Calculated properties

With r2SCAN+D3(BJ), we obtain for NbWMo2S8 (Pmm2) (-2% biaxial strain in the (010) plane) a computed band gap of 0.0 eV.

Experimentally, unstrained HgSe (F-43m) has a highest zone-centre phonon of 133 cm⁻¹ (90 K, Raman scattering). With GGA-PBEsol, we obtain for zinc-blende HgSe (F-43m) (-1.2% biaxial strain in the (001) plane) (remark: without LO-TO splitting) a highest zone-center phonon of 131 cm⁻¹.

Calculations on HfTi3Si2Ge2 (Pm) with PET-OMAD-S (machine-learned potential) yield a shear modulus (Hill average) of 80.75 GPa and a Young's modulus (Hill average) of 202.5 GPa.

With MACE-MPA-0 (machine-learned potential), we obtain for CGe3Si2 (P3m1) a bulk modulus of 84 GPa.

Calculations on S2Ti (P-3m1) (+3% biaxial strain in the (0001) plane, other dimensions held) with LDA (remark: doubtful) yield a density of states within about 0.2 eV of the Fermi level of 0.174 states/eV per atom.

Calculations on scheelite-type IKO4 (on the lattice of KO4Br) with r²SCAN yield an electron effective mass of 0.69 electron masses.

With HSEsol, we obtain for Al3CuGa2O8 (P1) a computed smallest direct gap of 1.912 eV.

Experimentally, HfO2 (phase not stated) has a band gap of 5.8 eV (approximate value). Calculations on HfO2 (I41/amd) with GGA-PBEsol yield a computed band gap of 4.7 eV.

Calculations on O8SiSn3 (Immm) with rigid-ion Morse (force field) (remark: without LO-TO splitting) yield a highest zone-center phonon of 932 cm⁻¹.

With GGA-PBEsol, we obtain for Si2C3 (R3m) (at 9 GPa) a density of states within about 0.2 eV of the Fermi level of 0.058 states/eV per atom.

With MACE-MPA-0 (machine-learned potential), we obtain for GeS2Sn (R-3m) an elastic constant C44 of 41.22 GPa, a Poisson's ratio (Hill average) of 0.325, a longitudinal speed of sound in a polycrystal of 4.602 km/s, a transverse speed of sound in a polycrystal of 2.345 km/s and an elastic Debye temperature of 276.8 K.

With revPBE, we obtain for rock-salt CNb (Fm-3m) a density of states within about 0.2 eV of the Fermi level of 0.372 states/eV per atom and a mean Fermi velocity of 8.023 10⁵ m/s.

Calculations on Cd2SeTe (R3m) with Stillinger-Weber (force field) yield a volume of 31 Å³ per atom.

With GGA-PBE, we obtain for an isolated sheet of CNb2S2 (+2% uniaxial strain along a shortest lattice vector) a density of states within about 0.2 eV of the Fermi level of 0.287 states/eV per atom.

Calculations on zinc-blende CdS (F-43m) (-1.5% biaxial strain in the (110) plane, other dimensions held) with GGA-PBEsol yield a mean distance to the nearest neighbour of 2.500 Å, a shortest distance from Cd to its first shell of neighbours of 2.500 Å and a longest distance from Cd to its first shell of neighbours of 2.501 Å.

Calculations on Pb4SSe2Te (Cm) (+1.5% biaxial strain in the (100) plane, other dimensions held) with GGA-PBEsol yield a mean distance to the nearest neighbour of 3.049 Å, a shortest distance from Se to its first shell of neighbours of 3.067 Å and a longest distance from Se to its first shell of neighbours of 3.146 Å.

Calculations on CaIr4Mn3O12 (Im-3) with PBE+U yield a lattice constant a of 7.644 Å.

With LDA, we obtain for Ga3InSe4 (P3m1) (-1.5% biaxial strain in the (0001) plane) a lowest optical phonon at the zone centre (negative if imaginary) of 23.15 cm⁻¹.

Experiment gives CdF2 (Fm-3m) a band gap of 8.0 eV (approximate). With HSE06+SOC, we obtain for fluorite CdF2 (Fm-3m) a computed band gap of 5.0 eV.

With GGA-PBEsol, we obtain for Cs6OBr4 (R-3c) (+1.6% biaxial strain in the (0001) plane) a computed band gap of 1.8 eV.

Calculations on CO2Si2 (I-4m2) with PBE+D3(BJ) yield an elastic constant C11 of 413.2 GPa, an elastic constant C12 of -21.37 GPa, an elastic constant C13 of 24.93 GPa and an elastic constant C33 of 47.32 GPa.

With GGA-PBEsol, we obtain for InN2Sc (R-3m) (+1.2% biaxial strain in the (0001) plane) (remark: without LO-TO splitting) a highest zone-center phonon of 566 cm⁻¹.

Calculations on Si4Ti3Zr (Pmc2_1) (Pmc21 order with 30% unlike pairs) with r²SCAN yield a density of states within about 0.4 eV of the Fermi level of 0.367 states/eV per atom and an energy relative to the P21/m order of 2.685 meV/atom.

As measured, unstrained AlLaO3 (perovskite) has a band gap of 5.6 eV (d-state bandgap). With GGA-PBE, we obtain for cubic perovskite AlLaO3 (-1.5% uniaxial strain along [111]) a computed band gap of 3.4 eV.